Computed values

α-quartz silica; non-SCC DFTB (tight binding); volume per atom 12.3 A^3/atom [expt.: volume = 12.55 Å³/atom (diffraction)]
Cl6 Ge1 Zn1, isolated sheet, same cell size and shape as CdGeCl6; HSE06@PBE; electron affinity (EA) 4.94 eV
Ag1 Cu1 In2 (space group Pmm2, #25); MACE-MPA-0 (machine-learned potential); softest optical mode frequency at q = 0 (negative if unstable) 37.05 cm^-1
Lu2 O8 P1 Ta1 (space group Cm, #8); r2SCAN (remark: doubtful: it includes the strain energy of another functional's geometry); ΔHf -3.06 eV per atom
C2 Na2 Pd1 (space group P-3m1, #164), under biaxial strain of +2.4% in the (0001) plane; LDA; strain energy 3.897 meV atom⁻¹; mean biaxial stress (tension positive) 1.627 GPa
O5 Sn1 W1 (space group Pm, #6); PET-OMat-S (machine-learned potential); volume per atom 14.2 A^3/atom
ordered In0.5Ga0.5As (space group P3m1, #156); PET-OMat-S (machine-learned potential); volume per atom 26.8 A^3/atom
S1 Se2 Zn3 (space group P3m1, #156); HSE06@PBE; calculated band gap 2.25 eV